DFT results

| Formula | Space group | System | Method | Mean atomic volume [Å³/atom] | lab value |
|---|---|---|---|---|---|
| cubic Ba2Au | Fm-3m, no. 225 | - | DFT-r2SCAN | 41.6 | - |
| PtS | P42/mmc | - | DFT-r2SCAN | 18.7 | volume = 18.36 Å³/atom (diffraction) |
| tetragonal LaZnGe3 | I-4m2, no. 119 | - | DFT (LDA) | 20.1 | - |
| monoclinic GaTaO4 | C2/m, no. 12 | - | DFT-r2SCAN | 12.4 | - |
| monoclinic Zr3S2Se2Te2 | C2/m, no. 12 | - | rVV10 | 27.5 | - |
| CuAu-ordered CuAlSe2 | P-4m2 | - | DFT-r2SCAN | 21.6 | CuAlSe2 (I-42d): volume = 21.54 Å³/atom (diffraction) |
| monoclinic Sr2PdTeO6 | C2/m, no. 12 | - | DFT-PBEsol | 13.7 | - |
| rhombohedral Na2PbSnCl6 | R3, no. 146 | - | PET-MAD-S 1.6 (machine-learned potential) | 28.7 | - |
| NbAgCo4 | F-43m | - | DFT-PBEsol | 12.2 | - |
| monoclinic Pd10ZnAg | C2/m, no. 12 | - | DFT-HSE06 | 15.0 | - |
| monoclinic Sn2O3 | P21/c, no. 14 | -2.25% biaxial strain in the (001) plane | r2SCAN+D3(BJ) | 13.5 | - |
| tetragonal BaRhIrAl2 | I-4m2, no. 119 | - | DFT (LDA) | 19.7 | - |
| monoclinic ordered Ba0.5Sr0.5Au2AgZn2 | C2/m, no. 12 | at 6 GPa | DFT-PBEsol | 19.2 | - |
| GeSe | Pmmn | - | rVV10 | 24.2 | GeSe (Pnma): volume = 22.57 Å³/atom (diffraction) |
| tetragonal CaMgPb | P4/nmm, no. 129 | at 2 GPa | PET-OMat-S (machine-learned potential) | 27.4 | - |
| orthorhombic Ag2HgSiS2Se2 | Fmm2, no. 42 | - | DFT-r2SCAN | 24.1 | - |
| rhombohedral Cs5CuSbAs | R3m, no. 160 | - | r2SCAN+D3(BJ)+SOC | 40.8 | - |
| Ga5In3N8 | P3m1 | - | r2SCAN+rVV10 | 12.8 | - |
| hexagonal BN | - | -0.5% uniaxial strain along [11-20] | rev-vdW-DF2 | 8.8 | unstrained BN (P63/mmc): volume = 9.04 Å³/atom (diffraction) |
| orthorhombic ordered Cd0.5Hg0.5O | Pmmn, no. 59 | - | rVV10 | 14.4 | Cd0.5Hg0.5O (C2/m): volume = 15.04 Å³/atom (diffraction) |
| rhombohedral ordered Sr0.5Ca0.5O | R-3m, no. 166 | -3% biaxial strain in the (11-20) plane | DFT-r2SCAN | 14.9 | - |
| HfSnO4 | C2/m | - | HSE06+D3(BJ) | 13.3 | - |
| tetragonal SrAg2GaS4 | I-42m, no. 121 | - | MACE-MPA-0 (machine-learned potential) | 22.2 | - |
| rhombohedral In4NP3 | R3m, no. 160 | - | r2SCAN-L | 23.3 | - |